{"formula": "Lu2AsN2", "sg": "I4/mmm", "case": "at a pressure of 2 GPa", "xc": "r2SCAN", "cell volume per atom [Å³/atom]": 16.3}
{"formula": "In4BSb5", "sg": "Cm", "xc": "LDA", "cell volume per atom [Å³/atom]": 30.2}
{"formula": "Pd3NiGe2Si2", "sg": "Pm", "case": "ε_[100] = +1.5%, uniaxial", "xc": "MACE-MPA-0 (machine-learned potential)", "cell volume per atom [Å³/atom]": 14.9}
{"formula": "ZrCo2", "sg": "Fd-3m", "experiment": "volume = 13.89 Å³/atom (diffraction)", "xc": "SevenNet-0 (machine-learned potential)", "cell volume per atom [Å³/atom]": 13.8}
{"formula": "TiMo4Cr3N8", "sg": "P3m1", "case": "-1.5% biaxial strain in the (0001) plane", "xc": "PBEsol", "cell volume per atom [Å³/atom]": 8.9}
{"formula": "ZrMo3Fe3Si6", "sg": "Cmm2", "case": "at a pressure of 20 GPa", "xc": "PBE", "remark": "not the ground state", "cell volume per atom [Å³/atom]": 13.1}
{"formula": "ordered Si0.5Ge0.5", "sg": "P3m1", "xc": "GFN1-xTB (tight binding)", "cell volume per atom [Å³/atom]": 23.1}
{"formula": "In4AsSb3", "sg": "P3m1", "xc": "PBEsol", "cell volume per atom [Å³/atom]": 33.0}
{"formula": "cadmium sulphide", "sg": "P6_3mc", "experiment": "CdS (F-43m): volume = 24.81 Å³/atom (diffraction)", "xc": "r2SCAN", "cell volume per atom [Å³/atom]": 25.4}
{"formula": "Ga6SbAs5", "sg": "P3m1", "case": "(11-20)-plane biaxial strain: +4.5%", "xc": "GFN1-xTB (tight binding)", "cell volume per atom [Å³/atom]": 26.5}
{"formula": "Zr2NCl", "sg": "P-6m2", "case": "+2.4% biaxial strain in the (0001) plane", "xc": "PET-OMat-S (machine-learned potential)", "cell volume per atom [Å³/atom]": 16.0}
{"formula": "Pd2Pb3", "sg": "P-3m1", "xc": "PBE", "cell volume per atom [Å³/atom]": 24.9}